Computed values

GW (G₀W₀@r²SCAN) run on ScYO₃ (space group #161) finished: calculated lowest direct bandgap = 6.591 eV
r²SCAN run on InB₃N₄ (space group #215) finished: calculated lowest direct bandgap = 3.865 eV
OFR2 run on CdPb₂S₂Se (space group #164) finished: calculated lowest direct bandgap = 0.892 eV
DD-r²SCANH run on AlInBeSe₄ (space group #82) finished: calculated lowest direct bandgap = 2.981 eV
GLLB-SC run on PtSn₂HfS₈ (space group #12), -1.5% biaxial strain in the (100) plane finished: calculated lowest direct bandgap = 1.528 eV
B1WC run on chalcopyrite CdGeAs₂, +1.5% uniaxial strain along [110] finished: calculated lowest direct bandgap = 0.397 eV [experimental value: unstrained CdGeAs2 (I-42d): band gap 0.57 eV]
HSE run on NaTlS2 (space group P-6m2) finished: calculated lowest direct bandgap = 2.603 eV
r²SCAN+D3(BJ) run on Zn₂HgSe₃ (space group #5) finished: calculated lowest direct bandgap = 1.362 eV
HSE run on RhLiNa₂H₆ (space group #164), -1.6% biaxial strain in the (0001) plane finished: calculated lowest direct bandgap = 4.159 eV, strain energy Es = 1.205 meV atom⁻¹, half-trace of the in-plane stress tensor (compression negative) = -1.074 GPa
GW (G₀W₀@r²SCAN) run on P₂Te₅ (space group #43) finished: calculated lowest direct bandgap = 1.334 eV
revPBE0 run on RhZnTlI₆ (space group #149) finished: calculated lowest direct bandgap = 2.975 eV, shear modulus (VRH average) = 6.10 GPa, VRH-averaged elastic modulus E = 15.88 GPa, elastic constant C11 = 32.88 GPa, elastic constant C12 = 14.34 GPa, elastic constant C13 = 6.88 GPa
r²SCAN run on BiSr₂LiO (space group #123) finished: calculated lowest direct bandgap = 0.283 eV
r²SCAN+D3(BJ) run on KBa2BiO5 (space group Immm), -1% biaxial strain in the (010) plane finished: calculated lowest direct bandgap = 2.124 eV
PBEsol0 run on Al₂BN₂P (space group #44), on the lattice of Ga2BN2P finished: calculated lowest direct bandgap = 3.032 eV
mBEEF run on ZnMgGeS₄ (space group #82), on the lattice of CdZnGeS4 finished: calculated lowest direct bandgap = 2.941 eV
r²SCAN+D3(BJ) run on CsBeBrCl2 (space group Cc) finished: calculated lowest direct bandgap = 6.080 eV
HSE run on HgCN₂ (space group #14), +3% biaxial strain in the (010) plane, other dimensions held finished: calculated lowest direct bandgap = 3.449 eV
HSE run on InTlCl₃ (space group #146), +1.5% biaxial strain in the (0001) plane, other dimensions held finished: calculated lowest direct bandgap = 3.252 eV
GW (G₀W₀@r²SCAN) run on InMgAgSe₃ (space group #8) finished: calculated lowest direct bandgap = 1.313 eV
vdW-DF-cx run on AlSiCN (space group P3m1), -1.2% biaxial strain in the (0001) plane finished: calculated lowest direct bandgap = 4.229 eV
evGW@r²SCAN run on HfAg₃KSe₄ (space group #215) finished: calculated lowest direct bandgap = 3.162 eV
HSE run on wurtzite BeTe, +1.5% biaxial strain in the (11-20) plane finished: calculated lowest direct bandgap = 3.495 eV, strain energy Es = 4.275 meV atom⁻¹, half-trace of the in-plane stress tensor (compression negative) = 2.052 GPa [experimental value: unstrained BeTe (F-43m): smallest direct gap 4.1 eV (298 K)]
HSE run on wurtzite SiC, -1.5% biaxial strain in the (11-20) plane finished: calculated lowest direct bandgap = 4.972 eV [experimental value: unstrained SiC (cubic, F-43m): smallest direct gap 6.0 eV (300 K)]
LDA run on AuSiAs (space group #160), +3% uniaxial strain along [11-20] finished: calculated lowest direct bandgap = 1.099 eV
HISS run on In4BP4As (space group I-4m2), at 1 GPa finished: calculated lowest direct bandgap = 1.103 eV
LDA run on K₂Cs₂OI₂ (space group #139) finished: calculated lowest direct bandgap = 1.328 eV
DD-r²SCANH run on TeO2 (space group C2), at 4.5 GPa finished: calculated lowest direct bandgap = 4.298 eV [experimental value: TeO2 (alpha-TeO2 (paratellurite), P41212) at ambient pressure: smallest direct gap 3.79 eV (powder, diffuse reflectance spectroscopy)]
HSE run on ZrNa₂Cs₂S₃Se (space group #1) finished: calculated lowest direct bandgap = 4.109 eV
evGW0@r²SCAN run on B3As2Sb (space group I-4m2) finished: calculated lowest direct bandgap = 1.612 eV
GGA-PBEsol run on Be₅STe₄ (space group #44) finished: calculated lowest direct bandgap = 1.455 eV
LDA run on WSrO₄ (space group #13) finished: calculated lowest direct bandgap = 3.294 eV
DD-r²SCANH run on Sn₃GeO₈ (space group #115) finished: calculated lowest direct bandgap = 4.749 eV